Benchmark for Sc2Pt (Pnma)

Volume
- calculated, PET-MAD-S 1.6 (machine-learned potential): 20.22 Å³/atom
- calculated, DFT-PBE: 20.54 Å³/atom
- calculated, DFT-r2SCAN: 20.35 Å³/atom
- measured: 20.24 Å³/atom (diffraction)